crystal & space group & system & method & remark & result & experimental value \\
\hline
Fe4Co2Al3Si3 & Imm2 & - & AM05 & doubtful: it includes the strain energy of another functional's geometry & energy of mixing from Co2AlSi and Fe2AlSi in the Fm-3m structure -37.79 meV/atom & - \\
InGaAl2P4 & P-42m & - & DFT (PBEsol) & - & energy of formation -0.43 eV/atom & - \\
La2Ni2GeSi & P-6m2 & - & PBEsol+U & - & density of states within about 0.2 eV of the Fermi level 1.000 states/eV per atom & - \\
Ag$_2$In & Cmcm & -0.75% biaxial strain in the (001) plane & r2SCAN meta-GGA & - & lattice constant a 8.942 Å; lattice constant b 5.200 Å; lattice constant c 4.848 Å; density 9.741 g/cm³; mean distance to the nearest neighbour 2.930 Å; shortest distance from In to its first shell of neighbours 2.946 Å & - \\
Sr2CuO3 & Immm & - & optB88-vdW & - & density of states within about 0.2 eV of the Fermi level 0.120 states/eV per atom & - \\
Ge$_2$Si$_5$C & Amm2 & - & DFT (PBEsol) & - & volume 18.0 Å³/atom & - \\
Zn$_4$SSe$_2$Te & P$\bar{4}$m2 & - & GAM & doubtful & hole mass (harmonic mean over directions) 0.272 m_e & - \\
HfVCN & Pmn2$_1$ & - & PET-MAD-S 1.6 (machine-learned potential) & - & lowest optical phonon at the zone centre (negative if imaginary) 86.62 cm⁻¹ & - \\
zirconium monogermanide & P6$_3$/mmc & - & HISS+SOC & - & density of states within about 0.2 eV of the Fermi level 0.110 states/eV per atom & - \\
Mo$_2$Zn & P$\bar{3}$m1 & on the lattice of Mo2Al & vdW-DF2 & - & theoretical band gap 0.00 eV & - \\
MgZnAl & Imma & - & r2SCAN meta-GGA & - & density of states within about 0.2 eV of the Fermi level 0.354 states/eV per atom; Drude plasma energy (mean over directions) 7.638 eV; resistivity times mean free path, ρλ (mean over directions) 9.347 10⁻¹⁶ Ω m² & - \\
Zn$_3$CdSb$_8$ & P1 & - & PBEsol+D3(BJ) & doubtful: it includes the strain energy of another functional's geometry & energy of mixing from ZnSb2 and CdSb2 in the Pna21 structure 4.704 meV/atom & - \\
CuCo$_5$ & P$\bar{6}$2m & - & PBEsol+DMFT & - & largest lasting moment of a d shell in the paramagnet 0.881 μB; largest instantaneous moment of a d shell 1.637 μB; mass enhancement of the quasiparticles 2.487 & - \\
NaSrSCl & R3m & - & DFT (PBEsol) & - & shear modulus (Hill average) 14.81 GPa; Young's modulus (Hill average) 37.70 GPa; elastic constant C11 59.42 GPa; elastic constant C12 19.96 GPa; elastic constant C13 16.09 GPa & - \\
cubic gallium(III) antimonide & - & +1% biaxial strain in the (001) plane & r2SCAN meta-GGA & without LO-TO splitting & top optical phonon 220 cm-1 & unstrained GaSb (zinc blende, F-43m): highest zone-centre phonon = 225.6 cm⁻¹ (Raman scattering) \\
AgHgPS$_4$ & Pc & - & B3PW91 & - & theoretical band gap 2.89 eV & band gap = 2.63 eV (optical band gap) \\
GaAl$_3$P$_2$As$_2$ & Pmm2 & at 3 GPa & GFN1-xTB (tight binding) & - & volume 21.0 Å³/atom & - \\
Sr₄Ir₄AlCdSi₂ & I4mm, tetragonal & - & PET-OMat-S (machine-learned potential) & without LO-TO splitting & top optical phonon 373 cm-1 & - \\
La$_2$Ge$_2$Se & R$\bar{3}$m & - & r2SCAN meta-GGA & without LO-TO splitting & top optical phonon 167 cm-1 & - \\
Ga$_2$AlBAs$_4$ & R3m & - & DFT (PBEsol) & - & lowest optical phonon at the zone centre (negative if imaginary) 51.71 cm⁻¹ & - \\
CdHgMn₂Te₄ & P3m1 & at the lattice parameters of CdHgZn₂Te₄ & HSE06 hybrid DFT & - & mean distance to the nearest neighbour 2.744 Å; mean distance from the Mn site to its 4 nearest neighbours 2.728 Å & - \\
KGeP & R3m & - & DFT (PBEsol) & without LO-TO splitting & top optical phonon 352 cm-1 & - \\
Pb$_3$Sn$_2$SeTe$_4$ & R$\bar{3}$m & - & DFT (PBEsol) & - & lowest optical phonon at the zone centre (negative if imaginary) 33.26 cm⁻¹ & - \\
tungstic oxide & P2$_1$/c & - & r2SCAN+SOC & - & volume 13.3 Å³/atom & WO3 (P4/nmm): volume = 13.83 Å³/atom (diffraction) \\
PbMg3SSe3 & Pmm2 & - & DFT-LDA & doubtful & hole mass (harmonic mean over directions) 0.529 m_e & - \\
InAl$_3$P$_3$As & Pmm2 & - & DFT (PBEsol) & - & transverse speed of sound in a polycrystal 3.439 km/s; elastic Debye temperature 405.9 K & - \\
Li2O & Fm-3m & +2.25% shear strain between [001] and [110] & DFT (PBEsol) & - & lowest optical phonon at the zone centre (negative if imaginary) 424.2 cm⁻¹; mean electronic relative permittivity 2.945; long-wavelength refractive index (mean over directions) 1.716 & unstrained Li2O (Fm-3m): electronic permittivity = 2.68 (infrared reflectivity); unstrained Li2O (cubic, Fm-3m): refractive index = 1.644 (at 589 nm, 298 K) \\
Sn2GeSi5 & P-42m & - & TPSS & doubtful: the gap is so narrow that the bands may be inverted & mean electron mass 0.13 m_e & - \\
In$_3$Al$_2$Bi$_2$ & C2/m & - & DFT (PBEsol) & - & theoretical band gap 0.00 eV & - \\
V$_2$Ni & Fmmm & +1% biaxial strain in the (010) plane & MEAM (force field) & doubtful: it relaxed to a cell whose proportions differ from the given one's by over 8% & volume 12.9 Å³/atom & - \\
molybdenum mononitride & R3m & - & r2SCAN meta-GGA & - & density 9.143 g/cm³; mean distance to the nearest neighbour 2.149 Å; lattice constant a 2.847 Å; lattice constant c 17.07 Å; mean distance from the Mo site to its 6 nearest neighbours 2.174 Å & MoN (hexagonal): density = 9.2 g/cm³ (298 K) \\
SiGe$_5$ & P6$_3$mc & - & r2SCAN meta-GGA & - & volume 22.3 Å³/atom & - \\